First-principles data

With DFT-HSE06, we obtain for IrMn4Ta5 (space group P4/mmm) an average volume per atom of 14.5 Å³/atom.
Calculations on Ag2InLaO2Se2 (space group P4mm) with LAK yield an average volume per atom of 20.2 Å³/atom.
Calculations on C4H6N6O3 (space group C2/c) (+2.4% biaxial strain in the (001) plane) with HSE06+D3 yield an average volume per atom of 9.8 Å³/atom. As measured, unstrained C4H6N6O3 (C2/c) has a volume of 9.76 Å³/atom (100 K, diffraction).
With MACE-MPA-0 (machine-learned potential), we obtain for B2Ni3Pd (space group Fmm2) ([100] axis strained uniaxially by -1%) an average volume per atom of 9.6 Å³/atom.
Calculations on Ca4CuO5 (space group I4/m) with DFT-r2SCAN yield an average volume per atom of 13.0 Å³/atom.
Calculations on CdHgSe5Zn3 (space group R3m) with DFT-r2SCAN yield an average volume per atom of 25.3 Å³/atom.
With r²SCAN+D3(BJ)-ATM, we obtain for C4O2Se4 (space group P21/c) an average volume per atom of 19.2 Å³/atom.
Calculations on Mg6S5Se (space group C222) with DFT-r2SCAN yield an average volume per atom of 23.3 Å³/atom.
With mBEEF, we obtain for A15 tantalum an average volume per atom of 17.8 Å³/atom. When Ta (P-421m) is measured, the volume is 18.34 Å³/atom (diffraction).
With SevenNet-0 (machine-learned potential), we obtain for AgCo2GaTe4 (space group I-42m) (remark: not the ground state) an average volume per atom of 27.4 Å³/atom.
Calculations on Fe3Co4Si (space group I41/amd) with DFT-r2SCAN yield an average volume per atom of 11.2 Å³/atom.
With rev-vdW-DF2, we obtain for CSe2 (space group P42/mnm) (at 6 GPa) an average volume per atom of 21.2 Å³/atom.
Calculations on monoclinic niobium ditelluride (space group C2/m) (+3% isotropic strain within the (010) plane) with DFT-r2SCAN yield an average volume per atom of 28.9 Å³/atom. As measured, unstrained NbTe2 (C2/m) has a volume of 26.20 Å³/atom (diffraction).
Calculations on Hf2TaV3C4 (space group P-3m1) with DFT-HSE06 yield an average volume per atom of 12.5 Å³/atom.
Calculations on Cd5FeY (space group P4/mmm) with MACE-MPA-0 (machine-learned potential) (remark: not the ground state) yield an average volume per atom of 22.9 Å³/atom.
With EAM (force field), we obtain for Al4Co2Ni3 (space group Pmmm) (remark: doubtful: it relaxed to a cell whose proportions differ from the given one's by over 8%) an average volume per atom of 15.9 Å³/atom.